Calculated properties

- Mo<sub>6</sub>Al<sub>7</sub> (No. 166): EAM (force field) (remark: doubtful: it relaxed to a cell whose proportions differ from the given one's by over 8%) bulk modulus B 166 GPa
- Cd<sub>4</sub>STe<sub>3</sub> (No. 25), keeping the Hg<sub>4</sub>STe<sub>3</sub> lattice: Stillinger-Weber (force field) bulk modulus B 47 GPa
- PbCuO<sub>2</sub> (No. 123): GGA-PBE bulk modulus B 109 GPa
- Pb<sub>6</sub>CdZnSe<sub>8</sub> (No. 10): PET-OMAD-S (machine-learned potential) bulk modulus B 53 GPa
- Sn2SbBr (P-6m2), on the lattice of Sn2SbCl: GGA-PBEsol (remark: doubtful: differences from other cells or methods may come from unequal k-meshes, smearings or other settings) bulk modulus B 49 GPa
- WPCl (No. 187): LDA bulk modulus B 76 GPa
- NaBi2 (Fd-3m): GGA-PBEsol bulk modulus B 36 GPa
- FeCoPtNi (Pmmm): PET-OMat-S (machine-learned potential) bulk modulus B 179 GPa
- zinc-blende BP (No. 216): PET-OMAD-S (machine-learned potential) bulk modulus B 160 GPa [expt.: bulk modulus 173 GPa]
- W<sub>2</sub>Rh<sub>2</sub>C (No. 166): PET-OMAD-S (machine-learned potential) bulk modulus B 286 GPa
- Ti<sub>3</sub>Co<sub>3</sub>Ge<sub>2</sub>Si (No. 174): SevenNet-0 (machine-learned potential) bulk modulus B 170 GPa
- LuInGa<sub>2</sub>O<sub>6</sub> (No. 164): SevenNet-l3i5 (machine-learned potential) bulk modulus B 167 GPa
- wurtzite HgTe: MACE-MPA-0 (machine-learned potential) bulk modulus B 35 GPa [expt.: HgTe (zincblende, F-43m): bulk modulus 43 GPa]
- Zn<sub>2</sub>PBr (No. 187): SevenNet-0 (machine-learned potential) bulk modulus B 54 GPa
- Co<sub>2</sub>GeS<sub>2</sub>Se (No. 4): PET-OMat-S (machine-learned potential) bulk modulus B 128 GPa
- CuAgCl2 (P-4m2): GFN1-xTB (tight binding) (remark: doubtful: it relaxed to a cell whose proportions differ from the given one's by over 8%) bulk modulus B 51 GPa
- CoAg (No. 129): MACE-MPA-0 (machine-learned potential) bulk modulus B 109 GPa
- Si-I: GGA-PBE bulk modulus B 89 GPa [expt.: bulk modulus 97.8 GPa]
- MoCr<sub>3</sub>O<sub>8</sub> (No. 10): PET-OMat-S (machine-learned potential) bulk modulus B 190 GPa
- YScGaN<sub>3</sub> (No. 156): r²SCAN bulk modulus B 197 GPa
- Ag6ZnIn (P4/mmm): PET-MAD-S 1.6 (machine-learned potential) bulk modulus B 79 GPa
- delafossite CuScO<sub>2</sub> (No. 166): GGA-PBEsol bulk modulus B 149 GPa
- CdBe<sub>4</sub>S<sub>3</sub>Se<sub>2</sub> (No. 160): GGA-PBEsol bulk modulus B 79 GPa
- InAlAsSb (No. 156): GGA-PBE bulk modulus B 48 GPa